First-principles data

* Pt2Ni3Ge2Si3 (space group #156), at 12 GPa: SCAN electronic density of states near the Fermi level (within about 0.2 eV) 0.399 states/eV per atom
* TiIrCo2Si4 (space group Pm), at 8 GPa: PET-OMAD-S (machine-learned potential) volume 11.8 Å³/atom
* alpha-lead fluoride, -1% biaxial strain in the (010) plane: DFT (PBEsol) volume 15.6 Å³/atom; vs lab value: unstrained PbF2 (Pnma): volume = 16.01 Å³/atom (diffraction)
* HfNb2VO8 (space group #65), -0.8% uniaxial strain along [001]: DFT (PBEsol) lattice parameter along the a axis 6.675 Å, cell length b 6.776 Å, unit-cell edge length c 6.028 Å, mass per unit volume 6.618 g/cc, avg. NN distance rNN 2.002 Å, minimum distance from O to its nearest neighbors 1.979 Å
* La3Ge2N3O4 (space group Immm): DFT (PBE) harmonic average of the effective mass of holes over crystal directions 1.311 m_0
* WMoS4, 2D sheet, -1% uniaxial strain along a shortest lattice vector: AM05 CBM depth below vacuum 3.89 eV
* wurtzite ZnSe (space group P63mc): MACE-MPA-0 (machine-learned potential) volume 23.8 Å³/atom; vs lab value: volume = 22.39 Å³/atom (diffraction)
* Ge2BiSb3Te8 (space group #21): DFT (PBEsol) formation energy -0.01 eV/atom
* α-diniobium carbide (space group #62), +2.25% biaxial strain in the (001) plane: revTPSS electronic density of states near the Fermi level (within about 0.4 eV) 0.469 states/eV per atom
* PbCdTe2 (space group #166): HSE06 hybrid DFT calculated energy band gap 0.29 eV
* CsTlBrF2 (space group #44): DFT (PBE) mass per unit volume 5.138 g/cc, avg. NN distance rNN 2.560 Å, lattice parameter along the a axis 7.943 Å, cell length b 9.754 Å, unit-cell edge length c 7.595 Å, d_avg (Br site to first-shell neighbours) 2.747 Å
* SrNi2As2 (space group I4/mmm), +2.4% biaxial strain in the (001) plane: RPBE electronic density of states near the Fermi level (within about 0.2 eV) 0.612 states/eV per atom, strain energy per atom 6.967 meV atom⁻¹, direction-averaged in-plane stress σip (positive for tension) 2.263 GPa
* AlSb (aluminum antimonide): PBE0@PBE calculated energy band gap 2.40 eV; vs lab value: band gap = 1.65 eV (indirect)
* Pb2MgS2Se (space group #156): PBE+U harmonic average of the effective mass of holes over crystal directions 0.223 m_0
* V2Ir3Cu3 (space group P-4m2), at 5 GPa: DFT (PBEsol) lattice parameter along the a axis 3.662 Å, unit-cell edge length c 7.504 Å, mass per unit volume 14.34 g/cc, avg. NN distance rNN 2.574 Å, minimum distance from V to its nearest neighbors 2.558 Å, longest V bond length in the first coordination shell 2.686 Å
* AuNaTe4 (space group #13): DFT (PBE) volume 34.0 Å³/atom